| Formula | Space group | Case | experiment | Theory | Remark | Result |
|---|---|---|---|---|---|---|
| ScIn3GaN5 | R3m, No. 160 | neutral N vacancy (V(N)) (next to 1 Ga and 3 In), 30-site supercell | - | r2SCAN+D3(BJ) | doubtful | net spin magnetization integrated over the cell 0.125 μB; largest local magnetic moment (spin contribution) 0.014 μB |
| Li2Cd2PSb | R3m | neutral Cd interstitial, 24-atom cell | - | HSE | - | computed HOMO-LUMO gap 0.000 eV |
| PtNi3Cu2Al4 | P3m1 | Ga substituting for Al (next to 3 Al, 2 Ni and 3 Pt), 1 in 16 | - | r²SCAN | - | a 4.012 angstrom; c-axis lattice parameter 9.827 angstrom; ⟨dNN⟩ (dopant site, 8-fold coordination) 2.608 angstrom; volume change per atom -0.002 % |
| CrAl3 | I4/mmm, No. 139 | Mo dopant on a Cr site (Mo(Cr)), substituted fraction x = 1/8 | - | r²SCAN | - | energy of substitution -0.38 eV |
| CaRuCuSi2 | I-4m2 | (100) surface, 9.9 Å film | - | r²SCAN | - | DOS near EF (about ±0.2 eV) 0.480 states/eV per atom |
| Zr3Ir | C2, No. 5 | - | - | r²SCAN | - | DOS near EF (about ±0.4 eV) 1.087 states/eV per atom |
| AlB2-type ZrB2 | P6/mmm, No. 191 | Ce dopant on a Zr site (Ce(Zr)), substituted fraction x = 1/8 | - | v2-sregTM | - | DOS near EF (about ±0.4 eV) 0.275 states/eV per atom |
| B8P2As2Bi3Sb | Pm, No. 6 | - | - | r²SCAN | - | harmonic mean of the directional hole effective masses 0.213 m₀; mixing enthalpy with respect to R3m B4PAsSb2 and R3m B4PAsBi2 1.266 meV atom⁻¹ |
| Cu2CdSiSe2Te2 | C2, No. 5 | Bi dopant on a Si site (Bi(Si)), substituted fraction x = 1/5 | - | GGA-PBEsol | doubtful: the moment doesn't fit the electron count, so bands are partly filled on this k-mesh | net spin magnetization integrated over the cell 0.717 μB; largest local magnetic moment (spin contribution) 0.070 μB |
| Hf5TiC3N3 | P3m1, No. 156 | O dopant on a N site (O(N)) (site 2 of 3), substituted fraction x = 1/9 | - | HSE | - | energy of substitution -1.20 eV |
| Ga4AlAs5 | Cm, No. 8 | - | - | MACE-MPA-0 (machine-learned potential) | - | Voigt–Reuss–Hill shear modulus 33.77 GPa; isotropic Young's modulus in the Voigt–Reuss–Hill (VRH) scheme 87.01 GPa; polycrystalline Poisson's ratio ν (Hill average) 0.288; theoretical Vickers hardness (Hv, empirical model) 5.100 GPa; longitudinal acoustic velocity (polycrystalline average) 4.866 km/s; vt (polycrystal) 2.655 km/s |
| YMoN3 | P21/m | (010) surface, 7.3 Å film | - | HISS | - | computed bandgap energy 2.83 eV |
| ScPtSn | P63mc | (11-20) surface, 9.0 Å film | - | GGA-PBEsol | - | DOS near EF (about ±0.2 eV) 0.639 states/eV per atom |
| Zr4CSb2As | - | (11-20) thin film, t ≈ 7 Å, outermost Sb atoms replaced with P | - | HSE03 | - | computed bandgap energy 0.00 eV |
| ScIn4N5 | I4/m | (100) surface, 14.6 Å film | - | r²SCAN | - | γ_surf 1.30 J m⁻² |
| Y2Pt5Si2 | P4/mmm, No. 123 | neutral Pt vacancy (V(Pt)) (next to 2 Si), 36-atom supercell, referenced to the pure elements | - | GGA-PBEsol | - | formation energy 1.86 eV |
| ScRh6P4 | P-6, No. 174 | Pt dopant on a Rh site (Pt(Rh)) (11-fold site), substituted fraction x = 1/18 | - | HSE | - | energy of substitution 0.70 eV |
| MnCoGe | Cmcm, No. 63 | - | MnCoGe (Pnma): saturation moment per atom = 1.29 μB (polycrystal, 2 K, magnetometry to 7 T) | GGA-PBEsol | - | net magnetic moment μ 0.98 μB per atom |
| Cu2SiO3 | Cmc2_1, No. 36 | (1 1 0) facet, thickness t = 14.0 Å | - | DFT-LDA | - | valence band maximum below the vacuum level 6.14 eV |
| Al2InGaP3Sb | Amm2, No. 38 | - | - | SevenNet-0 (machine-learned potential) | - | Voigt–Reuss–Hill shear modulus 25.14 GPa; isotropic Young's modulus in the Voigt–Reuss–Hill (VRH) scheme 66.61 GPa; frequency of the highest optical mode at Γ in the computed cell 389.8 cm^-1; mixing enthalpy with respect to Amm2 In3GaP3Sb and Amm2 Al3GaP3Sb -2.864 meV atom⁻¹; polycrystalline Poisson's ratio ν (Hill average) 0.325; theoretical Vickers hardness (Hv, empirical model) 3.796 GPa |
| K2Na2HgAs2 | R-3m, No. 166 | - | - | GGA-PBEsol | - | bulk modulus B 18 GPa |
| TeO2 | Fdd2, No. 43 | (0 1 0) facet, thickness t = 10.6 Å | - | PBEsol+D3(BJ) | doubtful: it includes the strain energy of another functional's geometry | γ_surf 0.87 J m⁻² |
| MoNi9Ga2 | P4/mmm, No. 123 | neutral antisite Ga on the Mo sublattice (Ga(Mo)), 48-atom supercell, referenced to the pure elements | - | r²SCAN | - | formation energy -1.08 eV |
| Mg2LaZn2 | - | (100) thin film, approximately 9 Å thick, indexed in the unit cell of the ordered structure | - | DFT-LDA | - | DOS near EF (about ±0.2 eV) 0.839 states/eV per atom |